Task: estimate the r²SCAN result for A15 Nb3Ga (Pm-3n).
Answer: bulk modulus 172 GPa
Measurements on Nb3Ga (Pm-3n) find a bulk modulus of 198 GPa (powder).

Q: What does r2SCAN+rVV10 give for Hf₂ScSb (I-4)?
A: The bulk modulus is 102 GPa.

Task: estimate the r²SCAN result for LiRb₂PO₄ (Cmc2₁).
Answer: bulk modulus 40 GPa

Task: estimate the GGA-PBEsol result for disodium trititanate (P2₁/m).
Answer: bulk modulus 101 GPa

Q: What does r²SCAN give for AuSeO3 (P-1)?
A: The bulk modulus is 21 GPa.

Task: estimate the r2SCAN+rVV10 result for In₂₄NiAs₇Se₄₈ (P1).
Answer: bulk modulus 28 GPa

Task: estimate the r²SCAN result for LiSiON (Pca2₁).
Answer: bulk modulus 112 GPa

Task: estimate the r2SCAN+rVV10 result for Bi₂Mg₂La (P-3m1).
Answer: bulk modulus 47 GPa

Q: What does r²SCAN give for MgHoGe (P-62m)?
A: The bulk modulus is 72 GPa.

Task: estimate the GGA-PBEsol result for Th₃₁Ca (Pm-3m).
Answer: bulk modulus 59 GPa

Task: estimate the r2SCAN+rVV10 result for Ni₂Gd₇Te₂ (Imm2).
Answer: bulk modulus 61 GPa

Q: What does r²SCAN give for MgCd4O5 (R-3m)?
A: The bulk modulus is 150 GPa.

Q: What does r²SCAN give for Ni₂AcGe (R-3m)?
A: The bulk modulus is 96 GPa.

Task: estimate the r²SCAN result for ZnKAs (P6₃/mmc).
Answer: bulk modulus 36 GPa

Q: What does r²SCAN give for GaAgSc (P-6m2)?
A: The bulk modulus is 93 GPa.

Q: What does r2SCAN+rVV10 give for Al₄Ag₈Sr (I4/mmm)?
A: The bulk modulus is 94 GPa.